According to HSEsol, In2AgMnTe4 in I-42m (-1.5% equibiaxial strain in (001)) has a net magnetic moment of 0.51 μB/atom. At the DFT (PBEsol) level, ordered Cd0.5Hg0.5Se in I-42d shows a volume of 28.6 Å³/atom. According to DFT (r2SCAN), Sn6Au3Pd in P3m1 (-2.4% equibiaxial strain in (0001)) has a lattice constant a of 4.441 Å, a lattice constant c of 13.57 Å, a density of 10.10 g/cm³, a mean distance to the nearest neighbour of 2.787 Å, a shortest distance from Pd to its first shell of neighbours of 2.706 Å and a longest distance from Pd to its first shell of neighbours of 2.884 Å. According to rVV10, NbSn2TiSe8 in P3m1 (-1% equibiaxial strain in (0001)) has a density of states within about 0.4 eV of the Fermi level of 0.377 states/eV per atom, an energy relative to the unstrained cell of 1.827 meV/atom and a mean in-plane stress, positive in tension of -1.226 GPa. According to DFT (PBEsol), ordered Mg0.2Zn0.8O in Immm (remark: doubtful) has a hole mass (harmonic mean over directions) of 1.013 m_e. At the DFT (r2SCAN) level, Ba4AsO6 in R-3c shows a volume of 17.8 Å³/atom. Experiment gives Ta2MgO6 (P42/mnm) a band gap of 4.28 eV (absorption edge in optical transmission). According to hybrid DFT (HSE06), Ta2MgO6 in C2/m has a calculated band gap of 6.03 eV. According to r²SCAN+D3(BJ), Pt2Zr2Se5Te3 in P3m1 (+2.4% equibiaxial strain in (0001)) has a strain normal to the (0001) plane of -2.292 %. At the PET-OMat-S (machine-learned potential) level, La2YbO4I in P4/mmm (+1% equibiaxial strain in (001)) shows a volume of 20.0 Å³/atom. According to DFT (PBEsol), Zn3Be2Se3Te2 in R3m has a formation energy of -0.53 eV/atom. According to OFR2, Cu3Se2 in R32 (+2.4% equibiaxial strain in (0001)) has a density of states within about 0.2 eV of the Fermi level of 0.758 states/eV per atom. At the r²SCAN+D3(BJ) level, VWNb2S8 in Pmm2 shows a density of states within about 0.4 eV of the Fermi level of 0.316 states/eV per atom and a largest spin moment on one atom of 1.232 μB. At the vdW-DF-cx level, V2MgO5 in Cmcm (-2.4% uniaxial strain parallel to [001]) shows a largest spin moment on one atom of 0.988 μB. According to MACE-MPA-0 (machine-learned potential), Pd3Al in Pm-3m has a shear modulus (Hill average) of 55.72 GPa, a Young's modulus (Hill average) of 148.5 GPa, an elastic constant C11 of 189.3 GPa, an elastic constant C12 of 127.5 GPa, an elastic constant C44 of 82.60 GPa and a Poisson's ratio (Hill average) of 0.333. At the DFT (PBEsol) level, Hg2PdNi in P4/mmm (remark: doubtful) shows a mean Fermi velocity of 4.632 10⁵ m/s. According to DFT (r2SCAN), GaCo4Mn3 in I4_1/amd has a spin polarisation near the Fermi level of 31.43 %, a largest spin moment on one atom of 3.016 μB and an energy relative to the P4/mmm order of -4.193 meV/atom. At the rev-vdW-DF2 level, ordered Mo0.75W0.25Te2 in Imm2 (-2.4% [100] uniaxial strain, lateral dimensions fixed) shows a uniaxial stress, positive in tension of -3.407 GPa. According to HISS, Ru2CoPt4Ag in P4/mmm has a density of states within about 0.2 eV of the Fermi level of 0.315 states/eV per atom, a spin polarisation near the Fermi level of -30.84 % and a largest spin moment on one atom of 2.822 μB. According to DFT (r2SCAN), CsBrF2 in R-3m (remark: without LO-TO splitting) has a highest zone-center phonon frequency of 452 cm-1. Experiment gives unstrained Fe0.5Co0.5 (Pm-3m) a saturation moment per atom of 2.42 μB (magnetization). At the rMS-RPBEl level, FeCo in C2/m (+3% equibiaxial strain in (001)) shows a net magnetic moment of 2.07 μB/atom. According to LDA+SOC, Ta2Mn3Al in P4/mmm (-3.6% biaxial strain in the (110) plane) has a net magnetic moment of 0.20 μB/atom. According to DFT (LDA), Mg2Co3Ga in R-3m has a density of states within about 0.2 eV of the Fermi level of 1.052 states/eV per atom, a spin polarisation near the Fermi level of -56.59 % and a largest spin moment on one atom of 1.167 μB. According to hybrid DFT (HSE06), Bi2PtLa2 in P6_3/mmc has a calculated band gap of 0.00 eV. At the PET-OMat-S+D3(BJ) (machine-learned potential) level, C6H8O2 in C2/c (remark: without LO-TO splitting) shows a highest zone-center phonon frequency of 3110 cm-1.